HSE06@PBE run on trigonal ordered In₀.₅Al₀.₅P₀.₅As₀.₅ (P3m1, no. 156) finished: calculated energy band gap = 1.30 eV
DFT (PBEsol) run on cubic calcium fluoride, neutral Fᵢ, 24 atoms per supercell finished: total spin moment ms of the cell = 1 μ_B, maximum site-projected spin moment = 0.464 μ_B
DFT (PBEsol) run on monoclinic In₈Ga₂PNAs₈ (C2, no. 5) finished: density ρ = 5.609 g/cm³, ⟨dNN⟩ = 2.470 angstrom, cell parameter a = 5.870 angstrom, lattice constant b = 29.25 angstrom, c = 5.871 angstrom, β angle of the conventional unit cell = 90.31 deg
MS2 run on rhombohedral ordered Ge₀.₂₅Sn₀.₇₅O₂ (R3m, no. 160) (remark: doubtful: it includes the strain energy of another functional's geometry) finished: formation energy = -1.29 eV/atom
HSE06 hybrid DFT run on TiCl4 (C2/c) finished: calculated energy band gap = 3.60 eV
SevenNet-l3i5 (machine-learned potential) run on orthorhombic NbWCN (Pmm2, no. 25), neutral V_N, 32 atoms per supercell, pure elements as reference finished: formation energy E_f = 2.17 eV
PBE+D3(BJ) run on 3R-tungsten disulfide, sheet, 3 monolayers (remark: doubtful) finished: ionization potential = 5.00 eV [experimental value: WS2 (R3m): ionisation energy = 5.74 eV (film, 1 layer)]
DFT-LDA run on tetragonal CaBGeP (P4/nmm, no. 129) finished: DOS within ~0.2 eV of EF = 0.273 states/eV per atom
DFT (PBEsol) run on tetragonal BaFe2As2 (I4/mmm), (100) surface, 7.8 Å film finished: WF = 3.51 eV [experimental value: BaFe2As2 (122-type iron arsenide, I4/mmm): work function = 1.8 eV ((001) face, photoemission spectroscopy)]
PET-OMat-S (machine-learned potential) run on CaSb2 (P21/m), (010) surface, 4.3 Å film finished: surface formation energy = 0.43 J/m2
DFT (PBE) run on rhombohedral Li₂Co₃NbO₈ (R3̄m, no. 166) finished: calculated largest energy gap near the Fermi level = 0.842 eV, calculated E_LUMO − E_HOMO = 0.842 eV
r²SCAN+rVV10 run on 2H-MoTe2 (P63/mmc), neutral Te interstitial, 24-atom cell (remark: doubtful: the cells may differ in a second way, such as a distortion that only some of them made, so their differences needn't come from the stated change) finished: maximum change in position of a host atom = 2.366 angstrom
DFT (PBEsol) run on PtAl2 (I4/mcm), (100) surface, 12.2 Å film (remark: doubtful: it includes the strain energy of another functional's geometry) finished: surface formation energy = 1.53 J/m2
DFT (PBEsol) run on orthorhombic ordered Zr₀.₂Ti₀.₈N (Immm, no. 71) finished: cell parameter a = 3.027 angstrom, lattice constant b = 4.302 angstrom, c = 15.14 angstrom, density ρ = 5.941 g/cm³, ⟨dNN⟩ = 2.109 angstrom, shortest nearest-neighbor distance = 2.096 angstrom
optB86b-vdW run on Ta₂NbGe₆, (001) film, thickness ≈ 14 Å, indexed as {0001} in the underlying hexagonal cell finished: DOS within ~0.2 eV of EF = 0.656 states/eV per atom
r²SCAN+rVV10 run on trigonal Ge₃SSeTe (P3m1, no. 156) (remark: doubtful: it includes the strain energy of another functional's geometry) finished: formation energy = -0.14 eV/atom
r²SCAN+rVV10 run on rhombohedral ordered Ge₀.₁Si₀.₉ (R3m, no. 160), Ga_Si (site 5 of 9), 1-in-36 replacement (remark: doubtful) finished: total spin moment ms of the cell = 0.482 μ_B, maximum site-projected spin moment = 0.042 μ_B
DFT (PBEsol) run on RhNiAl2 (P4/mmm), (110) surface, 10.4 Å film finished: WF = 4.84 eV
DFT (PBE) run on monoclinic ordered In₀.₅Al₀.₅N (Cm, no. 8), neutral Inᵢ, 36 atoms per supercell finished: maximum change in position of a host atom = 1.283 angstrom
revPBE run on trigonal AlIn₂Ga₃Sb₆ (P31m, no. 157) (remark: doubtful: it includes the strain energy of another functional's geometry) finished: formation energy = -0.14 eV/atom
HSEsol run on tetragonal Mg₃Zn₃S₂Se₄ (P4̄m2, no. 115), Fe_Zn (next to 2 S and 2 Se), with 16.7% iron finished: calculated E_LUMO − E_HOMO = 2.228 eV, total spin moment ms of the cell = 4 μ_B, maximum site-projected spin moment = 3.506 μ_B
PET-OMAD-S (machine-learned potential) run on Ge4SnSiN8 (Pm) finished: bulk modulus K = 143 GPa
DFT (PBE) run on AgAlSSe (Cc), Si substituting for Al, 25% Si finished: cell parameter a = 8.297 angstrom, lattice constant b = 8.404 angstrom, c = 6.749 angstrom, average of the 4 shortest interatomic distances from the doping site = 2.378 angstrom, per-atom volume change ΔV/V0 = 1.064 %
r2SCAN meta-GGA run on wurtzite InP (P63mc), (10-10) surface, 14.4 Å film (remark: doubtful: it includes the strain energy of another functional's geometry) finished: surface formation energy = 0.64 J/m2 [experimental value: InP (F-43m): surface energy = 0.86 J/m² ((110) face, fracture surface energy)]
PBE+D3(BJ) run on hexagonal NaBi₃ (P6₃/mmc, no. 194), (0001) facet, 8.4 Å thick layer finished: DOS within ~0.2 eV of EF = 0.377 states/eV per atom
DFT-LDA run on monoclinic selenium disulfide (C2, no. 5) (remark: doubtful: it relaxed to a cell whose proportions differ from the given one's by over 8%) finished: atomic volume = 21.2 Å^3/atom
r2SCAN meta-GGA run on In3GaP4 (P1), Zn substituting for In (site 3 of 3), 1 in 12 (remark: doubtful) finished: ΔE_sub = 0.70 eV
DFT (PBE) run on defect chalcopyrite CdAl2Te4 (I-4) finished: atomic volume = 33.7 Å^3/atom
DFT (PBEsol) run on trigonal Ga₃As₂Sb (P3m1, no. 156), (112̄0) facet, 4.1 Å thick layer finished: E_vac − E_CBM = 3.81 eV
rev-vdW-DF2 run on HPbOCl (C2/m) finished: atomic volume = 17.6 Å^3/atom [experimental value: volume = 17.49 Å³/atom (diffraction)]
PBE+D3(BJ) run on tetragonal Li₂Be₂GeS (P4mm, no. 99), neutral V_S, 24 atoms per supercell, pure elements as reference (remark: doubtful: it includes the strain energy of another functional's geometry) finished: formation energy E_f = 3.69 eV
SevenNet-0 (machine-learned potential) run on hexagonal tungsten phosphide (P6̄m2, no. 187), neutral V_W, supercell size: 36 atoms, chemical potential limit: W-rich finished: formation energy E_f = 0.46 eV